{"formula": "Ca3AsBrCl2", "sg": "P4/mmm, No. 123", "case": "at the lattice parameters of Ca3PBrCl2", "xc": "BEEF-vdW", "elastic constant C33 [GPa]": 100.1, "elastic constant C44 [GPa]": 19.91, "Poisson's ratio (Hill average)": 0.235, "longitudinal speed of sound in a polycrystal [km/s]": 5.079, "transverse speed of sound in a polycrystal [km/s]": 2.988, "elastic Debye temperature [K]": 324.4}
{"formula": "hafnium niobium sulfide (HfNbS4)", "sg": "P-3m1, No. 164", "case": "+0.8% [1-100] uniaxial strain", "xc": "LDA", "theoretical band gap [eV]": 0.00}
{"formula": "La2AsPO8", "sg": "I-4, No. 82", "xc": "PET-OMAD-S (machine-learned potential)", "remark": "doubtful: the cells may differ in a second way, such as a distortion that only some of them made, so their differences needn't come from the stated change", "volume [Å³ per atom]": 13.2}
{"formula": "TaCo2 intermetallic", "sg": "Fd-3m, No. 227", "xc": "PBEsol+DMFT", "largest lasting moment of a d shell in the paramagnet [μB]": 0.248, "largest instantaneous moment of a d shell [μB]": 1.478, "mass enhancement of the quasiparticles": 1.370}
{"formula": "B1 yttrium monosulphide", "xc": "PBEsol", "remark": "without LO-TO splitting", "highest zone-center phonon [cm⁻¹]": 300}
{"formula": "ReRh5Ni2 intermetallic", "sg": "I4/mmm, No. 139", "case": "under 16 GPa pressure", "xc": "PBEsol", "lattice constant a [Å]": 3.728, "lattice constant c [Å]": 14.14, "density [g/cm³]": 13.83, "mean distance to the nearest neighbour [Å]": 2.533, "shortest distance from Re to its first shell of neighbours [Å]": 2.609, "longest distance from Re to its first shell of neighbours [Å]": 2.636}
{"formula": "Ba2GaO3Br", "sg": "P4/nmm, No. 129", "case": "under 6 GPa pressure", "xc": "revPBE0", "theoretical smallest direct gap [eV]": 4.548}
{"formula": "Ba2SnGeO6", "sg": "P4/mmm, No. 123", "xc": "SevenNet-l3i5 (machine-learned potential)", "formation energy [eV per atom]": -2.13}
{"formula": "Ti3Al", "sg": "P63/mmc", "xc": "SCAN+rVV10", "volume [Å³ per atom]": 16.4, "lab value": "volume 16.72 Å³/atom (300 K, diffraction)"}
{"formula": "antiperovskite Co3CuN", "xc": "rSCAN", "magnetic moment [μB per atom]": 0.99}
{"formula": "Hf2S3Te", "sg": "P3m1", "xc": "rev-vdW-DF2", "volume [Å³ per atom]": 23.9}
{"formula": "CuIr7 intermetallic", "sg": "Fm-3m, No. 225", "case": "(001) in-plane biaxial strain of -1%", "xc": "HISS+SOC", "theoretical band gap [eV]": 0.00}
{"formula": "KOsF6", "sg": "R-3", "xc": "PET-OMat-S (machine-learned potential)", "volume [Å³ per atom]": 16.3, "lab value": "volume 15.14 Å³/atom (diffraction)"}
{"formula": "Ni3In intermetallic", "sg": "Pm-3m, No. 221", "case": "shear strain of +1.8% between the [110] and [001] directions", "xc": "TPSS", "theoretical band gap [eV]": 0.00, "lab value": "unstrained Ni3In (P63/mmc): band gap 0 eV (a metal, no gap)"}
{"formula": "Nb4Au3", "sg": "P6/mmm", "xc": "r2SCAN", "volume [Å³ per atom]": 17.8}
{"formula": "WVS2Se2", "sg": "P-6m2, No. 187", "xc": "HSEsol", "theoretical band gap [eV]": 0.00}